Calculated properties

Formula, Space group, Case, Functional, Remark, Bulk modulus B [GPa], measured
VTa8, "I4/mmm, no. 139", fixed VMo8 cell, r2SCAN, -, 318, -
BeCo2Si, "P4/mmm, no. 123", -, HSE12s, -, 255, -
MgScPd2, "Cmmm, no. 65", -, PET-MAD-S 1.6 (machine-learned potential), -, 88, -
Mn3Sn, "Pm-3n, no. 223", -, PET-OMat-S (machine-learned potential), not the ground state, 64, "Mn3Sn (hexagonal kagome, antiferromagnetic, P63/mmc): bulk modulus = 64.5 GPa (single crystal, 300 K, resonant ultrasound spectroscopy)"
BaPbGe2O6, "Fm-3m, no. 225", fixed SrPbGe2O6 cell, PBEsol, -, 213, -
W5Mo3, P4/mmm, -, PBEsol, -, 308, -
Sr3MgO4, "Pm-3m, no. 221", -, MACE-MPA-0 (machine-learned potential), -, 90, -
PtAg3, Pm-3m, -, r2SCAN, -, 136, -
rock-salt NaH, -, -, AM05, -, 22, bulk modulus = 19 GPa (NaCl)
PbCu3Te2Se2, "Fmm2, no. 42", -, PBEsol, -, 60, -
Zr2Ni3, "Cmce, no. 64", -, SevenNet-0 (machine-learned potential), -, 157, -
Li2CaAg2Sb2, "R-3m, no. 166", -, PET-OMAD-S (machine-learned potential), -, 47, -
Cs2NaSbBr6, "Fm-3m, no. 225", -, BEEF-vdW, -, 15, -
Cs2PbCl5Br, "I4mm, no. 107", -, r2SCAN, -, 12, -
Pd2Al, "P6_3/mmc, no. 194", -, EAM (force field), -, 113, -
Ba3As2Sb, P-62m, -, PET-OMat-S+D3(BJ) (machine-learned potential), -, 31, -
L12 AgCu3, Pm-3m, -, r2SCAN, -, 143, -
Ba2Au6In, "Fm-3m, no. 225", -, PET-MAD-S 1.6 (machine-learned potential), -, 66, -
In3BN2As2, "Cm, no. 8", -, SevenNet-l3i5 (machine-learned potential), -, 81, -
Ag2AuSb4, "C2/m, no. 12", fixed Ag2AuIn4 cell, PBEsol, -, 106, -
CaGeBr6, "Fm-3m, no. 225", -, PBEsol, -, 23, -
Sc3Ni2Cu, "P-3m1, no. 164", -, PBEsol, -, 112, -
RbAgHgS2, "I-4m2, no. 119", -, PBEsol, -, 31, -
Sc3Cu2Li, P4/mmm, -, HSE06, -, 53, -
ordered Mg0.4Cd0.6Te, "I-4m2, no. 119", -, CHGNet 0.3.0 (machine-learned potential), -, 37, -
Ag5Sn, "Amm2, no. 38", -, PET-MAD-S 1.6 (machine-learned potential), -, 77, -
Ta2Ir5RuAl4, "I4/mmm, no. 139", -, MACE-MPA-0 (machine-learned potential), -, 261, -
MgHfBi, "P4/nmm, no. 129", -, r2SCAN, -, 71, -
Nb2W5, "R-3m, no. 166", -, MACE-MPA-0 (machine-learned potential), -, 324, -
TaIr2Co, "Amm2, no. 38", -, PBEsol, -, 326, -
MgIn2S4, "R-3m, no. 166", -, HSE06+D3, -, 30, -
BeMnO2, I-42d, -, HSE06, not the ground state, 163, -